Formula; Space group; Case; Method; Remark; Result; measured
Ag3VSe4; No. 215; -; PET-OMat-S (machine-learned potential); -; "modulus of rigidity (Hill average) 8.05 GPa; aggregate Young's modulus Y (VRH) 21.18 GPa; single-crystal elastic constant C11 34.05 GPa; single-crystal elastic constant C12 11.75 GPa; single-crystal elastic constant C44 6.46 GPa; ν (Hill average) 0.316"; -
Be2Hg2SeS3; No. 6; -; r2SCAN meta-GGA; -; "orientationally averaged electronic relative permittivity εr,∞ 6.910; long-wavelength refractive index n∞ averaged over polarisation directions 2.629"; -
Ni8Sn; No. 139; -1.5% biaxial strain parallel to (001); DFT (PBEsol); -; mean atomic volume 11.1 Å³ per atom; -
Cd2Hg2SeS2Te; No. 6; uniaxially strained by -1% along [010]; Hartree-Fock; -; "strain energy 0.584 meV/atom; uniaxial stress (tension positive) -0.595 GPa"; -
TaRuAs; No. 216; -1.5% biaxial strain parallel to (111); DFT (PBEsol); -; theoretical smallest direct gap 1.014 eV; -
cesium dibromoiodide; No. 194; -; DFT-LDA; -; CBM effective mass 0.99 m_e; -
V3ZnC2; No. 194; -; DFT (PBEsol); -; mean atomic volume 10.7 Å³ per atom; -
Ta3Au2; No. 139; -; HSE12; -; mean atomic volume 17.5 Å³ per atom; -
Mg3Sc4Al; No. 123; -; HSE06 hybrid DFT; -; theoretical bandgap 0.00 eV; -
Sc3In3SnGe2Al3; No. 2; -; r2SCAN meta-GGA; -; "volumetric mass density 5.716 g/cc; average nearest-neighbor distance ⟨dNN⟩ 2.882 Å; a-axis length 5.867 Å; lattice parameter b 6.229 Å; unit-cell edge length c 7.460 Å; avg. distance from Sn to its 12 NNs 3.074 Å"; -
TaWIr6; No. 123; -; DFT (PBEsol); -; formation enthalpy -0.49 eV per atom; -
NbO; R-3m; -; HSE06 hybrid DFT; -; theoretical bandgap 0.00 eV; NbO (Pm-3m): band gap = 0 eV (a metal, no gap)
TiPt2Se4Te2; No. 164; -; DFT (PBEsol); -; magnetic moment per atom 0.00 μ_B/atom; -
Hf3TiC2Ge2; P3m1; -; HSE06 hybrid DFT; -; mean atomic volume 15.2 Å³ per atom; -
CuCl3; No. 12; -; r2SCAN+D4; -; maximum atom-resolved spin moment 0.783 μ_B; -
NiCu3Al4; P4/mmm; -; DFT (PBEsol); -; formation enthalpy -0.31 eV per atom; -
RbMgZnBO3Br2; No. 146; cell parameters taken from KMgZnBO3Br2; HSE06 hybrid DFT; -; lowest zone-center optical phonon frequency (negative if imaginary) 31.46 cm^-1; -
Li2SrCaAs2; No. 164; -; HSE06 hybrid DFT; -; theoretical bandgap 1.70 eV; -
CuAg; No. 141; -; MACE-MPA-0 (machine-learned potential); -; incompressibility 102 GPa; -
In2AlP2As; No. 119; -; GFN1-xTB (tight binding); -; "modulus of rigidity (Hill average) 22.64 GPa; aggregate Young's modulus Y (VRH) 60.93 GPa; single-crystal elastic constant C11 103.9 GPa; single-crystal elastic constant C12 40.95 GPa; single-crystal elastic constant C13 55.17 GPa; single-crystal elastic constant C33 81.13 GPa"; -
Pd6AgAu3Sb2; No. 8; -; WC; -; DOS near EF (about ±0.4 eV) 0.431 states/eV per atom; -
MgCd2Hg2S5; No. 160; -; PET-OMat-S (machine-learned potential); -; formation enthalpy -0.59 eV per atom; -
stannite Ag2ZnSiSe4; No. 121; -; MACE-MPA-0 (machine-learned potential); -; formation enthalpy -0.37 eV per atom; -
RbMgAs3O6; R3; -; r2SCAN+D3(BJ)-ATM; without LO-TO splitting; highest Γ-point phonon frequency 871 cm^-1; -
Al4P3As; Amm2; -; DFT (PBEsol); -; mean atomic volume 21.1 Å³ per atom; -
BaCaCu2Si2; No. 164; -; r2SCAN meta-GGA; -; "e-ph resistivity at room temperature (I ∥ ab) 16.63 μΩ·cm; c-axis electron-phonon resistivity at room temperature 75.90 μΩ·cm; electron-phonon coupling constant λ 0.396; mean free path of electrons at room temperature 6.021 nm"; -
Rb2HfCl2I4; C2/m; -; mBEEF; -; harmonic average of the effective mass of holes over crystal directions 1.535 m_e; -
Zr3GeO8; No. 121; -; DFT (PBEsol); -; total (electronic + ionic) dielectric constant 24.6; -
NaNdSe2; No. 166; -; GAM; -; maximum atom-resolved spin moment 3.385 μ_B; -
CdInPS; No. 160; +2.4% uniaxial deformation along [0001], cell otherwise fixed; DFT-LDA; -; theoretical smallest direct gap 0.314 eV; -
GaAl3As2PSb; Cm; -; DFT-LDA; -; formation enthalpy -0.35 eV per atom; -
CaRh2O6; No. 162; -; HSE06 hybrid DFT; doubtful; mean atomic volume 12.6 Å³ per atom; -